DFT results

Calculations on LiLuSe2 in No. 166 with hybrid DFT (HSE06) yield a net magnetization of 0.00 μB/atom.

With DFT (r2SCAN), we obtain for MoNiBe in No. 63 an elastic shear modulus of 121 GPa and a Young modulus of 311 GPa.

Measurements on Be3N2 (Ia-3) find a volume of 6.75 Å³/atom (diffraction). Calculations on beryllium nitride in No. 160 with r2SCAN+rVV10 yield a cell volume per atom of 6.8 Å³ per atom.

With DFT (r2SCAN), we obtain for MoCoSi in Pnma an elastic shear modulus of 120 GPa and a Young modulus of 310 GPa.